First-principles data

At the r²SCAN+D4 level, 2H-MoTe2 shows a net magnetic moment μ of 0.00 Bohr magnetons per atom.
According to DFT (r2SCAN), LiLa2O2(AsO4) [C2] has a modulus of rigidity (G) of 41 GPa and a modulus of elasticity of 109 GPa.
As measured, Rb2Si2O5 (phase not stated) has a formation enthalpy of -589.3 kcal/mol (298 K). At the DFT (r2SCAN) level, Rb2Si2O5 [#137] shows a ΔHf of -2.69 eV per atom.
At the DFT (PBEsol) level, Ti7Pd9Sb9 [#5] shows a ΔHf of -0.60 eV per atom.
Experiment gives ZnTa2O6 (Pbcn) a volume of 11.32 Å³/atom (diffraction). According to r²SCANh, trirutile ZnTa2O6 has an average volume per atom of 11.4 Å3/atom.
At the DFT (r2SCAN) level, CaB2C4 [#40] shows an incompressibility of 147 GPa.
At the DFT (r2SCAN) level, Sc4Mo3 [#148] shows a √⟨v_F²⟩ of 1.65 10⁵ m/s, an ωp,a of 1.48 eV, a b-axis plasma frequency of 1.48 eV and a plasma frequency along the c axis of 1.72 eV.
According to r²SCAN+U, TiOS [#198] has a D_calc of 3.99 g cm⁻³ and a decomposition energy ΔEd (compound minus competing phases) of 106 meV/atom.